normal spinel magnesium aluminate by revTPSS => v_L 9.55 km/s, speed of sound (shear) 5.29 km/s, θ_Debye 813 K [experimental value: longitudinal speed of sound 9.776 km/s (spinel, single crystal, 298 K, Hill average from single-crystal elastic constants, ultrasonic pulse), transverse speed of sound 5.494 km/s (spinel, single crystal, 298 K, Hill average from single-crystal elastic constants), Debye temperature 863 K (spinel, single crystal, 298 K, from elastic constants, Hill average from single-crystal elastic constants, ultrasonic pulse)]
monoclinic tungsten dioxide [P21/c, monoclinic] by r2SCAN+U => atomic volume 11.4 Å^3/atom [experimental value: volume 11.09 Å³/atom (diffraction)]
Mo (molybdenum) by revTPSS => lattice parameter a 3.138 Å [experimental value: a = 3.15 Å]
hcp technetium by PBE+D3 => modulus of elasticity in shear (isotropic) 149 GPa, E (polycrystalline average) 387 GPa, effective isotropic Poisson ratio 0.298, second-order elastic constant C11 521 GPa, second-order elastic constant C12 242 GPa, second-order elastic constant C13 189 GPa [experimental value: shear modulus 123 GPa (hcp, polycrystal, 298 K), Young's modulus 328 GPa (hcp, polycrystal, 78 K), Poisson's ratio 0.316 (hcp, polycrystal, 78 K)]
spinel magnesium chromite by vdW-DF-cx => atomic volume 10.3 Å^3/atom [experimental value: volume 10.33 Å³/atom (diffraction)]
rock-salt rubidium chloride by r2SCAN meta-GGA => zone-center transverse-optic mode frequency ω_TO 117 1/cm [experimental value: zone-centre TO phonon 119 cm⁻¹ (far-infrared spectroscopy)]
Ga4Bi2O9 [Pbam, orthorhombic] by DFT-LDA => second-order elastic constant C33 220 GPa, second-order elastic constant C44 65.9 GPa, second-order elastic constant C66 76.6 GPa
zero-dimensional perovskite tetracesium lead hexabromide by HSE06 hybrid DFT => formation energy -1.72 eV/atom
SnTiRh2 [I4/mmm, tetragonal] by r2SCANh => atomic volume 15.4 Å^3/atom
CsSnI3 (cesium tin iodide) [Pnma, orthorhombic] by r2SCAN0 (remark: it relaxed far from the starting structure) => lattice parameter a 8.839 Å, unit-cell edge length b 12.389 Å, cell length c 8.559 Å [experimental value: a = 10.35, b = 4.763, c = 17.684 Å (300 K, X-ray diffraction, on the paper's own axes)]
SmAlO3 (samarium aluminate) [Pnma, orthorhombic] by r2SCAN meta-GGA (remark: of the electrons alone, at long wavelengths) => double refraction 0.0396
LiV3O8 [P21/m] by vdW-DF-cx (remark: without LO-TO splitting) => ω_max(Γ) 1034 1/cm
inverse spinel iron(II,III) oxide by optB88-vdW (remark: without LO-TO splitting) => ω_max(Γ) 611 1/cm [experimental value: highest zone-centre phonon 670 cm⁻¹ (cubic spinel (above Verwey transition), single crystal, 150 K, polarized Raman scattering)]
epsilon-Cu3Sn [Cmcm] by BLYP => atomic volume 16.0 Å^3/atom [experimental value: volume 14.27 Å³/atom (293 K, diffraction)]
MgO (magnesium oxide), on the r2SCAN structure by G₀W₀@r2SCAN => calculated energy gap 8.12 eV [experimental value: band gap 7.8 eV (rock-salt, approximate)]
InTiPd2 [Fm-3m, cubic] by r2SCAN+rVV10 => magnetization M 0.00 μB per atom